Simulation summary

## N2OSi2 [Cmc21]
PET-OMat-S (machine-learned potential) results
V/N: 12 Å3/atom
lab value: volume 11.70 Å³/atom (diffraction)

## O2Ti [Pbcn], on the lattice of GeO2
PBEsol results
harmonic mean of the directional hole effective masses: 0.907 m₀
GH: 93.59 GPa
E_VRH: 255.3 GPa
Poisson's ratio (Voigt–Reuss–Hill average): 0.364
aggregate compressional wave velocity VP: 9.554 km/s
lab value: unstrained O2Ti (anatase, I41/amd): hole mass 0.8 m_e; unstrained O2Ti (phase not stated): Young's modulus 282 GPa (ceramic, 298 K, extrapolated to zero porosity); unstrained O2Ti (rutile, P42/mnm): shear modulus 108.1 GPa, Poisson's ratio 0.27, longitudinal speed of sound 9.262 km/s (single crystal, 298 K, Hill average from single-crystal constants, ultrasonic pulse)

## Ir3MoRu3Ti [P4mm], on the lattice of TiMoRu3Ni3
rSCAN results
density of states within about 0.2 eV of the Fermi energy: 0.684 states/eV per atom

## MnS2Zn [P-3m1]
PET-OMat-S (machine-learned potential) results
remark: not the ground state
formation energy: -0.5 eV atom⁻¹

## F8Mn2Sc [I-42m]
PBE+U results
formation energy: -3.3 eV atom⁻¹

## Ta2Mo2CN3 [P4/mmm], at 8 GPa
PET-MAD-S 1.6 (machine-learned potential) results
V/N: 10 Å3/atom

## FeSi [Fm-3m]
PBEsol results
remark: not the ground state
density of states within about 0.2 eV of the Fermi energy: 1.417 states/eV per atom
⟨vF⟩: 2.590 10⁵ m/s
spin polarisation of the electronic states near the Fermi level: -61.35 %
maximum local spin moment: 1.241 μ_B
relative energy vs. the P213 polymorph: 826.8 meV/atom

## As2Ga3P [P3m1], on the lattice of In3PAs2
PBEsol results
remark: doubtful: the k-mesh, or the interpolation on it, may be too coarse
S-wave velocity of the polycrystalline material: 2.750 km/s
Debye temperature (elastic): 295.2 K

## L10 NiFe [P4/mmm], +0.75% uniaxial strain along [001]
revPBE results
density of states within about 0.2 eV of the Fermi energy: 0.627 states/eV per atom
⟨vF⟩: 4.614 10⁵ m/s
spin polarisation of the electronic states near the Fermi level: -44.43 %
maximum local spin moment: 2.663 μ_B
lab value: unstrained Fe0.5Ni0.5 (alloy, Fm-3m): ordered moment 2.6 μB (for Fe, neutron diffraction and magnetometry)

## orthorhombic ZnGeN2 [Pna21], +1.2% biaxial strain in the (010) plane
PBE results
theoretical electronic band gap: 1.6 eV
lab value: unstrained ZnGeN2 (orthorhombic, Pna21): band gap 3.3 eV

## O6PbSr2Ti [P4/mmm]
PBEsol results
V/N: 13 Å3/atom

## InN3Sc2 [Immm], +4.5% shear strain between [100] and [010]
PBEsol results
remark: without LO-TO splitting
highest optical phonon frequency at Γ: 547 cm^-1

## AlBaHSi [P3m1], -2.4% biaxial strain in the (0001) plane
PBEsol results
length of lattice vector a: 4.196 angstrom
unit-cell parameter c: 5.176 angstrom
ρ: 4.069 g/cc
mean distance to the closest neighbouring atom: 2.114 angstrom
shortest bond length from H to its first coordination sphere: 1.746 angstrom
longest H bond length in the first coordination shell: 1.746 angstrom
lab value: unstrained AlBaHSi (P3m1): a = 4.309 Å (powder)

## BGaP2 [R3m], -3% biaxial strain in the (0001) plane
LAK results
strain energy per atom: 24.75 meV/atom
mean in-plane normal stress in the tension-positive convention: -8.303 GPa

## S3SeTe2Zn6 [P31m]
PET-OMAD-S (machine-learned potential) results
remark: without LO-TO splitting
highest optical phonon frequency at Γ: 300 cm^-1

## Br2Cl6TaY [P1], +0.5% uniaxial strain along [001]
PBE+D3(BJ) results
length of lattice vector a: 6.324 angstrom
lattice parameter b: 6.339 angstrom
unit-cell parameter c: 7.573 angstrom
ρ: 3.630 g/cc
mean distance to the closest neighbouring atom: 2.420 angstrom
shortest bond length from Br to its first coordination sphere: 2.529 angstrom

## α-quartz O2Si, +2% biaxial strain in the (0001) plane
Tersoff (force field) results
V/N: 14 Å3/atom
lab value: unstrained O2Si (P3221): volume 12.55 Å³/atom (diffraction)

## HfTa2Te8Zr [P2/m], +1.2% uniaxial strain along [010]
r2SCAN+D3(BJ) results
length of lattice vector a: 6.618 angstrom
lattice parameter b: 3.879 angstrom
unit-cell parameter c: 13.52 angstrom
ρ: 7.907 g/cc
mean distance to the closest neighbouring atom: 2.834 angstrom
shortest bond length from Hf to its first coordination sphere: 2.851 angstrom

## Fe2PtMn9 [P4/mmm]
WC results
density of states within about 0.4 eV of the Fermi energy: 1.417 states/eV per atom

## AgZn [P4/mmm], +4.5% shear strain between [110] and [001]
PBE results
density of states within about 0.2 eV of the Fermi energy: 0.252 states/eV per atom
⟨vF⟩: 14.09 10⁵ m/s
strain energy per atom: 5.433 meV/atom
τ: 2.439 GPa

## 1T-SnSe2 [P-3m1], -1.5% uniaxial strain along [0001]
MACE-MPA-0+D3(BJ) (machine-learned potential) results
V/N: 25 Å3/atom
lab value: unstrained SnSe2 (P-3m1): volume 25.74 Å³/atom (diffraction)

## AlGaInP3 [Cm], -1.6% biaxial strain in the (100) plane
r2SCAN results
harmonic mean of the directional hole effective masses: 0.297 m₀
strain energy per atom: 6.220 meV/atom
mean in-plane normal stress in the tension-positive convention: -2.812 GPa

## MoSSe [P3m1], -3% biaxial strain in the (0001) plane
GFN1-xTB (tight binding) results
remark: doubtful: it relaxed to a cell whose proportions differ from the given one's by over 8%
strain energy per atom: 19.01 meV/atom
mean in-plane normal stress in the tension-positive convention: -5.588 GPa

## Fe2LaO6Sr [P4/mmm], +1% uniaxial strain along [001]
PBEsol results
mean transverse strain ε_trans: -0.271 %

## BiSe2Tl [R-3m], at 1.5 GPa
HSE06 results
theoretical electronic band gap: 0.5 eV

## BiFe2AlO6 [R3]
PET-OMat-S (machine-learned potential) results
GH: 66.34 GPa
E_VRH: 174.0 GPa
elastic tensor component C11: 278.9 GPa
elastic tensor component C12: 132.2 GPa
elastic tensor component C13: 94.85 GPa
elastic tensor component C33: 208.6 GPa

## AuS [Fm-3m]
PBE results
density of states within about 0.2 eV of the Fermi energy: 0.444 states/eV per atom
⟨vF⟩: 10.25 10⁵ m/s

## ordered Zr0.4Ti0.6N [R-3m], -1% biaxial strain in the (0001) plane
AM05 results
density of states within about 0.2 eV of the Fermi energy: 0.383 states/eV per atom
strain energy per atom: 3.055 meV/atom
mean in-plane normal stress in the tension-positive convention: -4.845 GPa

## V3Al2N [P4132], +1% biaxial strain in the (001) plane
LAK results
density of states within about 0.4 eV of the Fermi energy: 0.533 states/eV per atom

## AlNi12Ti3 [P-6m2]
PBE results
net magnetic moment μ: 0.0 μB per atom

## beta-pyrochlore O6Os2Rb, -1.5% biaxial strain in the (001) plane
MACE-MPA-0 (machine-learned potential) results
V/N: 15 Å3/atom
lab value: unstrained O6Os2Rb (Fd-3m): volume 14.34 Å³/atom (2 K, diffraction)

## face-centered cubic Rh
PBEsol results
V/N: 14 Å3/atom
lab value: volume 13.75 Å³/atom (diffraction)